Computed values

1. Cu2ZnSnS4 in I-42m, Re substituting for Sn, 1 in 5: DFT (PBEsol) calculated HOMO-LUMO energy gap ΔEHL 0.000 eV
2. InSbSSe₂, two-dimensional crystal: HSE12 (remark: doubtful) electron affinity χ 4.4 eV
3. monoclinic AlNbO₄, Ir incorporated on the Nb sublattice, dopant: Ir, 25%: HISS calculated largest gap near EF 2.957 eV, calculated HOMO-LUMO energy gap ΔEHL 2.957 eV, total spin moment ms of the cell 2 μB
4. triclinic Sn₂HgBi₂ in P-1, no. 2, (001) slab, 23.0 Å thick layer: HSE12 (remark: doubtful) average DOS within approximately ±0.2 eV of the Fermi level 0.412 states/eV per atom
5. orthorhombic La₄P₃Sb in Pmmm, no. 47, Ge incorporated on the P sublattice (site 2 of 2), substituted fraction x = 1/12: hybrid DFT (HSE06) calculated HOMO-LUMO energy gap ΔEHL 0.000 eV
6. monoclinic InAl₇P₂As₆ in Pm, no. 6, Ga incorporated on the Al sublattice (site 6 of 7), substituted fraction x = 1/14: DFT (PBEsol) substitutional energy 0.3 eV
7. orthorhombic In₂BiS in Fddd, no. 70: PET-OMat-S (machine-learned potential) atomic volume 28 A^3/atom
8. CoAl6Ge2 in P-62m, (10-10) surface, 23.0 Å film: DFT (PBEsol) average DOS within approximately ±0.2 eV of the Fermi level 0.302 states/eV per atom
9. orthorhombic Ba₅GaSi₂ in Fmmm, no. 69, La incorporated on the Ba sublattice (13-fold site), substituted fraction x = 1/20: DFT (r2SCAN) average DOS within approximately ±0.4 eV of the Fermi level 0.786 states/eV per atom
10. Cd2ZnSSe2 in Pm, neutral Cd vacancy (site 2 of 4), 48-atom cell: r²SCAN+D3(BJ)-ATM (remark: doubtful: the moment doesn't fit the electron count, so bands are partly filled on this k-mesh) calculated largest gap near EF 1.175 eV, calculated HOMO-LUMO energy gap ΔEHL 0.000 eV
11. MgAgZn2 in I4/mmm, Au substituting for Zn, 1 in 16: r²SCAN+SOC average DOS within approximately ±0.4 eV of the Fermi level 0.261 states/eV per atom
12. tetragonal ScNbGe in P4/nmm, no. 129, (001) slab, 14.8 Å thick layer: hybrid DFT (HSE06) (remark: doubtful: it includes the strain energy of another functional's geometry) specific surface energy 1.1 J m⁻²
13. hexagonal Ni₆HfGe₄ in P-6m2, no. 187: DFT (r2SCAN) unit-cell parameter a 6.752 angstrom, c lattice constant 3.611 angstrom
14. cubic TiTaFeCo in F-43m, no. 216, (110) slab, 4.2 Å thick layer: PBEsol+SOC calculated bandgap energy 0.0 eV
15. trigonal Nb₂C in P-3m1, no. 164, Si incorporated on the C sublattice, substituted fraction x = 1/9: hybrid DFT (HSE06) average DOS within approximately ±0.4 eV of the Fermi level 0.345 states/eV per atom
16. Ga3Al3PAs5 in Pm, neutral Ga vacancy (next to 3 As and 1 P), 24-atom cell: DFT-LDA (remark: doubtful) total spin moment ms of the cell 0.000 μB, maximum local spin moment 0.000 μB
17. tetragonal ScCuGa₂ in P4/mmm, no. 123, W incorporated on the Sc sublattice, substituted fraction x = 1/8: hybrid DFT (HSE06) (remark: doubtful: it includes the strain energy of another functional's geometry) substitutional energy 1.7 eV
18. hexagonal Mn₄NiAuN₂ in P-6m2, no. 187, (11-20) slab, 5.6 Å thick layer: SevenNet-0 (machine-learned potential) specific surface energy 1.0 J m⁻²
19. tetragonal ZrPd₆Bi in P4/mmm, no. 123, neutral Pd on the Bi site, 32 atoms per supercell, pure elements as reference: DFT-LDA (remark: doubtful: it includes the strain energy of another functional's geometry) formation energy 0.7 eV
20. Cd3ZnS4 in Amm2, neutral Zn interstitial, 32-atom cell: hybrid DFT (HSE06) maximum host-atom displacement Δr_max 0.198 angstrom
21. monoclinic K₂TlInO₄ in P2/m, no. 10, Sn incorporated on the In sublattice, substituted fraction x = 1/4: hybrid DFT (HSE06) calculated largest gap near EF 2.277 eV, calculated HOMO-LUMO energy gap ΔEHL 0.000 eV
22. tetragonal MgBi₂O₆ in P4₂/mnm, no. 136, As incorporated on the Bi sublattice, dopant: As, 25%: hybrid DFT (HSE06) (remark: doubtful) calculated largest gap near EF 1.192 eV; vs experimental value: MgBi2O6 (P42/mnm): band gap 1.8 eV (approximate, n-type conducting)
23. trigonal PtNi₃Cu₂Al₄ in P3m1, no. 156, (11-20) slab, 4.0 Å thick layer: hybrid DFT (HSE06) average DOS within approximately ±0.2 eV of the Fermi level 0.397 states/eV per atom
24. Sr3Au2In7 in C2/m, (100) surface, 15.0 Å film: PET-MAD-S 1.6 (machine-learned potential) specific surface energy 0.6 J m⁻²
25. monoclinic In₃GaTeSe₃ in Pm, no. 6: r²SCAN+D3(BJ) CBM effective mass 0.12 m_0
26. Zn3Se2Te in Cc, (010) surface, 18.4 Å film: HSE12 electron affinity χ 3.5 eV
27. InSn2 in I4/mmm, (001) surface, 22.1 Å film: DFT (PBEsol) specific surface energy 0.5 J m⁻²
28. trigonal TiMoS₂Se₂ in P3m1, no. 156: MGGAC average DOS within approximately ±0.4 eV of the Fermi level 0.255 states/eV per atom
29. Sc2C in P-3m1, Ag substituting for Sc, 12.5% Ag: BEEF-vdW average DOS within approximately ±0.4 eV of the Fermi level 0.558 states/eV per atom
30. monoclinic Cd₂HgO₃ in Cm, no. 8, neutral Cd vacancy, simulation box of 30 atoms: DFT (r2SCAN) total spin moment ms of the cell 2 μB, maximum local spin moment 0.316 μB
31. tetragonal Au₂InAlTe₄ in I-42m, no. 121: PET-OMat-S (machine-learned potential) formation enthalpy -0.3 eV/atom
32. Heusler NbNi₂Sn: DFT (PBEsol) atomic volume 14 A^3/atom; vs experimental value: volume 14.74 Å³/atom (diffraction)